compound & symmetry & case & measured & method & remark & computed E$_{g}$ (direct) [eV] \\
\hline
3R-molybdenum diselenide & - & - & MoSe2 (P63/mmc): smallest direct gap = 1.47 eV (single crystal, optical absorption) & PBE0@PBE & - & 2.617 \\
GaBNP & P$\bar{6}$m2, hexagonal & - & - & HSE06@PBE & doubtful: the step to a band edge, which was taken from another method's bands, may not hold here & 1.890 \\
ordered SnS$_{1.25}$Se$_{0.75}$ & Cm, monoclinic & Cm chemical order, 54% hetero-pairs & SnS1.25Se0.75 (alloy, P-3m1): optical gap = 1.71 eV (300 K, piezoreflectance) & r2SCAN & - & 0.966 \\
TiHf$_{2}$O$_{6}$ & P$\bar{3}$m1, trigonal & using the Hf$_{2}$ZrO$_{6}$ cell parameters & - & optB88-vdW & - & 1.841 \\
GaAlN2 & P3m1 & - & - & GW (G0W0 from PBE) & - & 4.157 \\
zirconium germanate & P$\bar{4}$2$_{1}$m, tetragonal & - & - & PBEsol & - & 2.245 \\
h-BN & P63/mmc & -1.2% biaxial strain in the (0001) plane & BN (hexagonal (layered), P63/mmc): smallest direct gap = 6.42 eV (film, 300 K, photocurrent excitation spectroscopy) & r2SCANh & - & 5.007 \\
Al$_{2}$Ga$_{2}$InP$_{5}$ & R3m, rhombohedral & biaxially strained by -3% in the (11$\bar{2}$0) plane & - & SCAN & - & 1.338 \\